Computed values

At the GGA-PBE level, rutile TiO$_{2}$ shows a volume of 10.7 Å³ per atom. When TiO2 (P42/mnm) is measured, the volume is 10.41 Å³/atom (diffraction).
According to SevenNet-0 (machine-learned potential), PbSrTi$_{2}$O$_{6}$ (lead strontium titanium oxide) [Fm$\bar{3}$m, #225] has a lowest optical phonon at the zone centre (negative if imaginary) of -154.6 cm⁻¹.
At the LDA level, H$_{2}$TeO$_{4}$ [P2$_{1}$2$_{1}$2$_{1}$, #19] shows a mean electron effective mass of 0.58 electron masses.
At the SevenNet-0 (machine-learned potential) level, Hf$_{2}$ZrNb$_{2}$N$_{5}$ (hafnium zirconium niobium nitride) [Immm, #71] shows a lowest optical phonon at the zone centre (negative if imaginary) of -159.9 cm⁻¹.
According to PET-OMat-S (machine-learned potential), NiOs$_{3}$Sb$_{3}$As$_{5}$ [Pm, #6] has a volume of 19.0 Å³ per atom.
According to AM05, VMoN$_{2}$ (vanadium molybdenum nitride) [R$\bar{3}$m, #166] (remark: doubtful) has a density of states within about 0.2 eV of the Fermi level of 0.838 states/eV per atom and a mean Fermi velocity of 3.994 10⁵ m/s.
According to GGA-PBE, K3SI [R3] has a hole mass (harmonic mean over directions) of 1.705 m_e, a shear modulus (Hill average) of 5.08 GPa, a Young's modulus (Hill average) of 13.08 GPa, an elastic constant C11 of 16.12 GPa and an elastic constant C12 of 5.12 GPa.
According to PET-MAD-S 1.6 (machine-learned potential), intermetallic Ag$_{3}$Cu$_{4}$Al$_{3}$ [P3m1, #156] (+4.5% equibiaxial strain in (0001), other strain components zero) has an energy relative to the unstrained cell of 38.53 meV/atom and a mean in-plane stress, positive in tension of 8.374 GPa.
At the TPSS level, Hf2Ti2C3N [R3m] shows a density of states within about 0.2 eV of the Fermi level of 0.182 states/eV per atom.
At the vdW-DF-C09 level, FeNiP2Br2 [Pm] (at 6 GPa) shows a density of states within about 0.2 eV of the Fermi level of 0.527 states/eV per atom.
According to r²SCAN, ScGaO$_{3}$ (scandium gallium oxide) [R3c, #161] has a volume of 10.6 Å³ per atom.
At the GGA-PBEsol level, 2H-SiC (+1.5% equibiaxial strain in (0001), other strain components zero) (remark: without LO-TO splitting) shows a highest zone-center phonon frequency of 808 cm⁻¹. As measured, unstrained SiC (3-layer polytype, F-43m) has a highest zone-centre phonon of 795 cm⁻¹ (Raman).
At the GGA-PBE level, Ge$_{2}$As$_{2}$Te$_{5}$ [P$\bar{3}$m1, #164] ((0001) biaxial strain, ε = +2.4%) (remark: doubtful: the gap is so narrow that the bands may be crossed or inverted) shows a calculated band gap of 0.13 eV.
According to LDA, galena (PbS) has a volume of 25.0 Å³ per atom. Measurements on it find a volume of 26.06 Å³/atom (250 K, diffraction).
At the GGA-PBEsol level, In$_{2}$GaP$_{3}$ (indium gallium phosphide) [P3m1, #156] ((0001) biaxial strain, ε = +1.5%) shows a volume of 24.1 Å³ per atom.
According to GGA-PBEsol, intermetallic Fe$_{2}$Pt$_{3}$Pd$_{3}$ [P4mm, #99] (+2.4% equibiaxial strain in (001), other strain components zero) (remark: doubtful) has an energy relative to the unstrained cell of 23.10 meV/atom.